DFT results

crystal & symmetry & case & functional & remark & result & lab value \\
\hline
LaRhAsO & P4/nmm, No. 129 & - & MACE-MPA-0 (machine-learned potential) & - & shear modulus (Hill average) 42.08 GPa; Young's modulus (Hill average) 110.2 GPa; elastic constant C11 180.5 GPa; elastic constant C12 82.39 GPa; elastic constant C13 72.71 GPa; elastic constant C33 100.1 GPa & - \\
GdHBr2 & P63/mmc & - & PBEsol+U+SOC & - & mean electron mass 0.97 m_e & - \\
ZrSn6 & Fm-3m, No. 225 & - & MS-PBEl & doubtful: the k-mesh, or the interpolation on it, may be too coarse & density of states within about 0.2 eV of the Fermi level 0.668 states/eV per atom & - \\
Ge2TiCl8 & C2/m, No. 12 & - & LDA & - & calculated band gap 1.16 eV & - \\
TaNbRu & I4mm, No. 107 & - & PBEsol & - & lowest optical phonon at the zone centre (negative if imaginary) 140.3 cm⁻¹ & - \\
ScAgCuMg & F-43m & - & HSE06 & without LO-TO splitting & top optical phonon 248 cm-1 & - \\
Cd2PbSe2S2 & Fmm2 & - & r²SCAN & - & volume 28.9 Å³/atom & - \\
Cd2Zn2STe3 & Pmm2, No. 25 & - & r²SCANh & - & calculated smallest direct gap 1.658 eV & - \\
CdZn4Se4Te & R3m & at 2 GPa & r²SCANh+SOC & - & calculated smallest direct gap 0.517 eV & - \\
Tl2SCl4IBr & I4mm, No. 107 & on the lattice of Cs2SCl4IBr & HSE06 & without LO-TO splitting & top optical phonon 326 cm-1 & - \\
Ba3SrHf4O12 & Amm2, No. 38 & +1.2% biaxial strain in the (001) plane & PET-MAD-S 1.6 (machine-learned potential) & - & energy relative to the unstrained cell 3.956 meV/atom; mean in-plane stress, positive in tension 3.667 GPa & - \\
zinc-blende InP & F-43m & -2.25% biaxial strain in the (110) plane & LDA & - & volume 24.4 Å³/atom & unstrained InP (F-43m): volume = 25.03 Å³/atom (diffraction) \\
FePt2Ni & P4/mmm & - & rev-vdW-DF2 & - & volume 13.5 Å³/atom & - \\
CuIr2Sn2 & C2/m & - & HSE06 & - & volume 17.7 Å³/atom & - \\
Rb2SeCl4Br2 & I4/mmm & - & EV93 & - & hole mass (harmonic mean over directions) 1.636 m_e & - \\
CoPd3Ni4 & P4/mmm, No. 123 & - & MACE-MPA-0 (machine-learned potential) & - & bulk modulus 183 GPa & - \\
hexagonal zinc sulfide & - & +6.75% shear strain between [1-100] and [0001] & PBEsol & without LO-TO splitting & top optical phonon 337 cm-1 & unstrained ZnS (F-43m): highest zone-centre phonon = 277 cm⁻¹ (Raman scattering at room temperature) \\
Ti4C2SbP & P-6m2, No. 187 & - & WC & - & density of states within about 0.2 eV of the Fermi level 0.502 states/eV per atom & - \\
GaCl2I & C2/m & at 3 GPa & rVV10 & - & calculated smallest direct gap 2.451 eV & - \\
BaAgZnGa2 & I-4m2, No. 119 & - & PET-MAD-S 1.6 (machine-learned potential) & - & elastic constant C44 30.98 GPa; Poisson's ratio (Hill average) 0.297; longitudinal speed of sound in a polycrystal 3.594 km/s; transverse speed of sound in a polycrystal 1.931 km/s; elastic Debye temperature 227.3 K & - \\
CuHg2InSe4 & I-42m, No. 121 & on the lattice of CuHg2GaSe4 & r²SCANh & - & calculated band gap 0.32 eV & - \\
In3Ga3AlAs7 & R3m, No. 160 & - & SevenNet-l3i5 (machine-learned potential) & - & lowest optical phonon at the zone centre (negative if imaginary) 26.46 cm⁻¹ & - \\
Ca2IrPt3 & R-3m, No. 166 & - & PBEsol & - & energy of formation -0.79 eV/atom & - \\
BaSrB2S5 & P1, No. 1 & - & LDA & doubtful: it includes the strain energy of another functional's geometry & energy of formation -1.24 eV/atom & - \\
TiNi2Si2 & Fmmm, No. 69 & - & LDA & - & density of states within about 0.4 eV of the Fermi level 0.665 states/eV per atom & - \\
ordered MoTe0.5Se1.5 & C2/m, No. 12 & - & r²SCAN+D3(BJ) & doubtful & mean electron mass 0.64 m_e & - \\
rutile niobium dioxide & - & - & r²SCAN & doubtful & mean distance to the nearest neighbour 2.006 Å & - \\
Mg2ZnAl6 & C2/m, No. 12 & - & PBEsol & without LO-TO splitting & top optical phonon 364 cm-1 & - \\
η-Ti3N2 & - & at 10 GPa & mBEEF & - & calculated band gap 0.00 eV & - \\
HfSnO & P3m1, No. 156 & - & rVV10 & - & lowest optical phonon at the zone centre (negative if imaginary) 60.23 cm⁻¹ & - \\
BaHfP2 & C2/m, No. 12 & - & r²SCAN & - & lattice constant a 6.866 Å; lattice constant b 3.965 Å; lattice constant c 7.575 Å; density 6.383 g/cm³; mean distance to the nearest neighbour 2.809 Å; mean distance from P to its 3 nearest neighbours 2.686 Å & - \\
TiSiC2 & P3m1 & - & LDA & - & lowest optical phonon at the zone centre (negative if imaginary) 203.3 cm⁻¹ & - \\